Calculated properties

NbAs (space group I41md) by PET-OMat-S (machine-learned potential) -> atomic volume 18 Å3/atom [experiment: volume = 17.39 Å³/atom (diffraction)]
MgCd3Se2Te2 (space group P3m1) by SevenNet-l3i5+D3(BJ) (machine-learned potential) -> Hill shear modulus 11.07 GPa, VRH Young's modulus 30.56 GPa, second-order elastic constant C11 57.71 GPa, second-order elastic constant C12 38.64 GPa, second-order elastic constant C13 30.76 GPa, second-order elastic constant C33 67.38 GPa